Simulation summary

According to PET-OMAD-S (machine-learned potential), LiHTa2O6 (space group R3) (remark: without LO-TO splitting) has a maximum zone-center phonon frequency (no LO-TO splitting) of 1255 cm⁻¹.

At the PBE level, Zr9CoNi6Tl14 (space group Fm-3m) shows a largest single-site spin moment (m_max) of 1.620 μB.

At the PBEsol level, Au3Ag3Sn2 (space group Pmm2) shows an atomic volume of 18 A^3/atom.

According to PBEsol, MnFe2CuGe2 (space group P3m1) has a mass density of 8.656 g/cc, a nearest-neighbor distance averaged over all atoms of 2.389 Å, an a of 4.053 Å, a cell parameter along the c axis of 5.063 Å and an average distance from the Cu site to its 11 nearest neighbors of 2.556 Å.

According to PBEsol, Ga3AlAs4 (space group P-4m2) (+2% biaxial strain in the (001) plane) (remark: without LO-TO splitting) has a maximum zone-center phonon frequency (no LO-TO splitting) of 362 cm⁻¹.

At the optB88-vdW level, AlAg (space group C2/m) (+1% biaxial strain in the (100) plane, other dimensions held) shows an electronic density of states near the Fermi level (within about 0.2 eV) of 0.375 states/eV per atom and an average electron speed at the Fermi level of 9.639 10⁵ m/s.

As measured, MgZnO2 (alloy, P63mc) has a band gap of 4.5 eV (film). According to rSCAN, MgZnO2 (space group R-3m) (ε_biax = -2.4% in the (0001) plane) has a theoretical minimum direct energy gap of 3.590 eV.

According to PBEsol, cubic Laves phase ScFe2 has a stiffness matrix element C44 of 84.27 GPa, a largest single-site spin moment (m_max) of 1.560 μB, a Poisson's ratio (Voigt–Reuss–Hill average) of 0.299, a longitudinal wave velocity of the polycrystalline aggregate of 6.241 km s⁻¹, a transverse sound velocity vt of the polycrystalline aggregate of 3.343 km s⁻¹ and a Debye characteristic temperature from elastic data of 468.7 K.

According to PBE0, trigonal FePO4 (ε_biax = -1% in the (11-20) plane) (remark: not the ground state) has a net magnetization of 0.8 μ_B/atom.

According to MACE-MPA-0 (machine-learned potential), Ni2SeS (space group P-6m2) (remark: without LO-TO splitting) has a maximum zone-center phonon frequency (no LO-TO splitting) of 214 cm⁻¹.

At the optB88-vdW level, TiPtS4 (space group P-3m1) shows a lowest zone-centre optic mode frequency (negative when imaginary) of 35.68 cm⁻¹.

At the PBEsol level, BaSi (space group Cmcm) (ε_biax = +3% in the (001) plane) shows an electronic density of states near the Fermi level (within about 0.2 eV) of 0.409 states/eV per atom, an energy difference ΔE with respect to the unstrained lattice of 12.85 meV per atom and a half-trace of the in-plane stress tensor (compression negative) of 2.172 GPa.